First-principles data

Compound	Space group	lab value	Theory	V/N [A^3/atom]
WPt2Ge3	Pmc2_1	-	DFT-r2SCAN	15.9
La3AsTe2	Immm	-	r2SCAN+rVV10	32.3
Tl5AsS4Cl2	Amm2	-	r2SCAN+rVV10	29.1
Y5In	P4/mmm	-	DFT-r2SCAN	31.1
ScNpZrO6	P4_2nm	-	DFT-r2SCAN	13.3
Bi2PuO4Te	P4/mmm	-	DFT-r2SCAN	17.7
Sr2ScS3	P-3m1	-	DFT-r2SCAN	23.6
Ru3Sn2S2	R-3m	-	DFT-r2SCAN	17.6
CrCoAs2	P-3m1	-	DFT-r2SCAN	15.1
Cu3Au12Zn	P4/mmm	-	DFT-r2SCAN	16.2
La3Co7Ni2	R-3m	-	DFT-r2SCAN	15.6
HgVSeS	R3m	-	r2SCAN+rVV10	20.8
Y6AlBi2	P-62m	-	r2SCAN+rVV10	29.1
BeO	P63/m	BeO (P63mc): volume = 6.90 Å³/atom (diffraction)	DFT-r2SCAN	8.1
NaLi2VF6	R3	-	r2SCAN+U	10.9
LaAl4Cm3O12	R32	-	DFT-r2SCAN	10.7